Calculated properties

Q: What does PBEsol give for Sr2CaRu3O9 (space group P4/mmm)?
A: The total magnetic moment per atom is 0.3 μB per atom.

Q: What does LDA give for RuCo3Si4 (space group R3) ((0001) biaxial strain, ε = +2%)?
A: The total magnetic moment per atom is 0.0 μB per atom.

Task: estimate the PBE+U result for Suzuki-type Na6MnCl8.
Answer: total magnetic moment per atom 0.3 μB per atom

Q: What does PBEsol give for LaFe4Sb12 (space group Im-3)?
A: The total magnetic moment per atom is 0.1 μB per atom.

Task: estimate the PBEsol result for MnNi2TiO6 (space group R3).
Answer: total magnetic moment per atom 0.1 μB per atom

Q: What does AM05 give for NiPt3Pd2Au2 (space group Fmm2) ((010) biaxial strain, ε = +2.25%)?
A: The total magnetic moment per atom is 0.2 μB per atom.

In the lab, FePd3 (Pm-3m) shows a saturation moment per atom of 1.06 μB (Cu3Au type, 300 K).
Task: estimate the PBEsol result for L12 FePd3.
Answer: total magnetic moment per atom 1.1 μB per atom

Task: estimate the r2SCAN+rVV10 result for Mn2P2S3Se3 (space group R3) ((0001) biaxial strain, ε = +1%).
Answer: total magnetic moment per atom 0.0 μB per atom

As measured, Ni2MnSb (Fm-3m) has a saturation moment per atom of 0.88 μB (L21, spontaneous magnetisation at 4.2 or 5 K).
Q: What does AM05 give for L21 Ni2MnSb?
A: The total magnetic moment per atom is 1.0 μB per atom.

Task: estimate the PBE result for Zr3Mn3Ge2Si (space group P-62m).
Answer: total magnetic moment per atom 0.8 μB per atom

Task: estimate the r2SCAN result for murdochite-type Ni6MnO8 (space group Fm-3m) (remark: not the ground state).
Answer: total magnetic moment per atom 1.0 μB per atom

Task: estimate the PBE+D3(BJ) result for LiDyPCl (space group R3m).
Answer: total magnetic moment per atom 1.2 μB per atom

Task: estimate the PBEsol result for Ba2GaFeO4F2 (space group I4/mmm) (on the lattice of Ba2ScGaO4F2).
Answer: total magnetic moment per atom 0.5 μB per atom

Experiment gives NdFeNi4 (P6/mmm) a saturation moment per atom of 0.895 μB.
Q: What does PBEsol give for NdFeNi4 (space group P-6m2)?
A: The total magnetic moment per atom is 1.1 μB per atom.

Task: estimate the PBE result for MnFe6Co (space group P4/mmm) ((001) biaxial strain, ε = -1.5%).
Answer: total magnetic moment per atom 2.0 μB per atom

Task: estimate the LAK result for cubic double perovskite Sr2MnMoO6 (space group Fm-3m).
Answer: total magnetic moment per atom 0.4 μB per atom

Q: What does LDA give for CdFeO2 (space group P4/mmm)?
A: The total magnetic moment per atom is 0.7 μB per atom.

Task: estimate the PBE+U result for CsCoHfF7 (space group Cmcm).
Answer: total magnetic moment per atom 0.3 μB per atom

Task: estimate the PBE result for Hf5CrIn2 (space group I4/mcm).
Answer: total magnetic moment per atom 0.0 μB per atom

Q: What does WC give for a nanosheet of VSe2 (remark: doubtful)?
A: The total magnetic moment per atom is 0.2 μB per atom.

Task: estimate the LDA result for VSTe (space group R3m) (P = 2 GPa).
Answer: total magnetic moment per atom 0.0 μB per atom

Experimentally, unstrained CoPd (alloy, Fm-3m) has a saturation moment per atom of 1.165 μB (magnetic induction).
Task: estimate the PBEsol result for CoPd (space group P4/mmm) ((001) biaxial strain, ε = -1%).
Answer: total magnetic moment per atom 1.1 μB per atom

Task: estimate the PBE result for Ni2AlFe (space group P4/mmm) (-1.5% uniaxial strain along [001]).
Answer: total magnetic moment per atom 0.8 μB per atom

Task: estimate the PBEsol result for TiMo2CrB4 (space group Amm2).
Answer: total magnetic moment per atom 0.0 μB per atom